Computed values

ScRhGe [P-62m, no. 189], uniaxial strain ε = +0.8% along [11-20] by r2SCAN meta-GGA -> cell parameter a 6.668 Å, lattice parameter c 3.828 Å, crystallographic density D_x 7.417 g/cm^3, nearest-neighbor distance averaged over all atoms 2.612 Å, shortest Rh–X distance (X in the first shell) 2.513 Å, longest Rh bond length in the first coordination shell 3.111 Å [expt.: unstrained ScRhGe (P-62m): a = 6.672, c = 3.794 Å]
Na5H4F [R-3m, no. 166], (0001)-plane biaxial strain: -0.5% by HSE06 hybrid DFT -> cell parameter a 3.354 Å, lattice parameter c 41.39 Å, crystallographic density D_x 1.705 g/cm^3, nearest-neighbor distance averaged over all atoms 2.374 Å, shortest H–X distance (X in the first shell) 2.384 Å, longest H bond length in the first coordination shell 2.386 Å
MgAl2GeO6 [P-3m1, no. 164], (0001)-plane biaxial strain: -2.4% by HSE06+D3 -> cell parameter a 2.878 Å, lattice parameter c 14.24 Å, crystallographic density D_x 4.014 g/cm^3, nearest-neighbor distance averaged over all atoms 1.802 Å, shortest Al–X distance (X in the first shell) 1.682 Å, longest Al bond length in the first coordination shell 1.776 Å
TlGaF6 [R-3, no. 148] by r2SCAN meta-GGA -> cell parameter a 5.088 Å, lattice parameter c 14.20 Å, crystallographic density D_x 6.073 g/cm^3
V2MoSn [Ama2, no. 40], (010)-plane biaxial strain: +0.75% by r2SCAN meta-GGA -> cell parameter a 5.018 Å, unit-cell parameter b 6.988 Å, lattice parameter c 7.138 Å, crystallographic density D_x 8.400 g/cm^3, nearest-neighbor distance averaged over all atoms 2.550 Å, shortest Sn–X distance (X in the first shell) 2.755 Å
Ba3Ag3AuIn2 [Cm, no. 8], (100)-plane biaxial strain: -1% by r2SCAN meta-GGA -> cell parameter a 12.33 Å, unit-cell parameter b 4.933 Å, lattice parameter c 9.492 Å, crystallographic density D_x 7.149 g/cm^3, nearest-neighbor distance averaged over all atoms 3.026 Å, shortest Ag–X distance (X in the first shell) 2.814 Å
Cr3FeCo4 [I4/mmm, no. 139], (001)-plane biaxial strain: +3% by DFT (PBEsol) (remark: doubtful) -> cell parameter a 3.564 Å, lattice parameter c 13.55 Å, crystallographic density D_x 8.634 g/cm^3, nearest-neighbor distance averaged over all atoms 2.454 Å, shortest Cr–X distance (X in the first shell) 2.454 Å, longest Cr bond length in the first coordination shell 2.520 Å
V5Te4 [I4/m, no. 87] by DFT (PBEsol) -> cell parameter a 9.505 Å, lattice parameter c 3.898 Å, crystallographic density D_x 7.215 g/cm^3, nearest-neighbor distance averaged over all atoms 2.624 Å, shortest Te–X distance (X in the first shell) 2.737 Å, longest Te bond length in the first coordination shell 2.806 Å
Nb3SiC [Cmcm, no. 63] by r2SCAN meta-GGA -> cell parameter a 3.336 Å, unit-cell parameter b 10.41 Å, lattice parameter c 8.288 Å, crystallographic density D_x 7.360 g/cm^3, nearest-neighbor distance averaged over all atoms 2.271 Å
SrMoS4 [I4_1/amd, no. 141], (001)-plane biaxial strain: +1.5% by HSE06 hybrid DFT -> cell parameter a 9.751 Å, lattice parameter c 7.583 Å, crystallographic density D_x 2.873 g/cm^3, nearest-neighbor distance averaged over all atoms 2.319 Å, shortest Mo–X distance (X in the first shell) 2.171 Å, longest Mo bond length in the first coordination shell 2.171 Å
ilmenite NiTiO3 [R-3, no. 148], uniaxial strain ε = +1% along [0001] by HSE06 hybrid DFT -> cell parameter a 5.015 Å, lattice parameter c 13.93 Å, crystallographic density D_x 5.075 g/cm^3, nearest-neighbor distance averaged over all atoms 1.898 Å, shortest Ti–X distance (X in the first shell) 1.859 Å, longest Ti bond length in the first coordination shell 2.096 Å [expt.: unstrained NiTiO3 (hexagonal, R-3): density 5 g/cm³ (298 K); unstrained NiTiO3 (ilmenite type, R-3): a = 5.039, c = 13.811 Å]
TiCo2Sn [P4/mmm, no. 123], (001)-plane biaxial strain: +1% by r2SCAN meta-GGA -> cell parameter a 3.128 Å, lattice parameter c 5.899 Å, crystallographic density D_x 8.181 g/cm^3, nearest-neighbor distance averaged over all atoms 2.629 Å, shortest Ti–X distance (X in the first shell) 2.598 Å, longest Ti bond length in the first coordination shell 2.598 Å [expt.: unstrained TiCo2Sn (AlCu2Mn type, Fm-3m): density 8.49 g/cm³ (X-ray density)]